Calculated properties

Crystal & Symmetry & System & Method & Remark & Highest phonon wavenumber at q = 0 (without LO–TO splitting) [1/cm] & measured \\
\hline
Hg2SnTe2Se2 & P2, No. 3 & at p = 6 GPa & PBEsol & without LO-TO splitting & 218 & - \\
Y2NiZnSi2 & Pmm2, No. 25 & - & HSEsol & without LO-TO splitting & 370 & - \\
K2PtO2 & Cmc21 & - & PBEsol & without LO-TO splitting & 542 & - \\
LiCu3TiTe4 & P-43m & +4.5% biaxial strain in the (111) plane & PBEsol & without LO-TO splitting & 314 & - \\
CaAl2O4 & P2_1/m, No. 11 & (001) biaxial strain, ε_∥ = +1.6%, ε_⊥ = 0 & rigid-ion Morse (force field) & without LO-TO splitting & 816 & - \\
ZrNi2Ag3 & P6/mmm, No. 191 & - & HSE06 & without LO-TO splitting & 324 & - \\
CsBe4P2As & P4/mmm, No. 123 & - & PBEsol & without LO-TO splitting & 592 & - \\
Ge4Si & R3m & - & MACE-MPA-0 (machine-learned potential) & without LO-TO splitting & 345 & - \\
ordered In0.5Ga0.5S0.75Se0.25 & Cm, No. 8 & (100) biaxial strain, ε_∥ = +3%, ε_⊥ = 0 & SevenNet-0+D3(BJ) (machine-learned potential) & without LO-TO splitting & 292 & - \\
rhombohedral WS2 & - & - & r2SCAN+D3(BJ) & without LO-TO splitting & 438 & WS2 (P63/mmc): highest zone-centre phonon 438 cm⁻¹ (at 300 K, by infrared reflectance, on a pressed pellet) \\
KAg2 & Imma, No. 74 & - & HSE06 & without LO-TO splitting & 131 & - \\
ordered Ba0.5Ca0.5F & R-3m, No. 166 & - & r2SCAN & without LO-TO splitting & 312 & - \\
BeAg2SnSe4 & I-42m, No. 121 & - & PET-OMat-S (machine-learned potential) & without LO-TO splitting & 467 & - \\
YAu2Si2 & I4/mmm, No. 139 & - & GAM & without LO-TO splitting & 519 & - \\
CuAuZnGeSe4 & I-4, No. 82 & fixed CuAuZnGeS4 cell & PET-MAD-S 1.6 (machine-learned potential) & without LO-TO splitting & 314 & - \\
open-framework Si (Si24) & Cmcm & -0.8% uniaxial strain along [010] & SevenNet-l3i5 (machine-learned potential) & without LO-TO splitting & 452 & unstrained Si (diamond, Fd-3m): highest zone-centre phonon 520.2 cm⁻¹ (single crystal, 298 K, Raman scattering) \\
GeSe2 & C2221 & - & PBEsol & without LO-TO splitting & 286 & - \\
Na2LiTlI4 & Cmmm, No. 65 & under biaxial strain of -1% in the (010) plane & LDA & without LO-TO splitting & 223 & - \\
CaAg3Ga2 & P6/mmm, No. 191 & - & PBEsol & without LO-TO splitting & 212 & - \\
CuPtAg4 & C2/m, No. 12 & - & HSE06 & without LO-TO splitting & 188 & - \\
Na3UO4 & I4/mmm & - & PBEsol & without LO-TO splitting & 618 & - \\
In4BSb5 & Imm2, No. 44 & - & PBEsol & without LO-TO splitting & 524 & - \\
Rb2LiRhF6 & Fm-3m & - & PET-OMat-S+D3(BJ) (machine-learned potential) & without LO-TO splitting & 509 & - \\
Co4N & Pm-3m & - & optB86b-vdW & without LO-TO splitting & 652 & - \\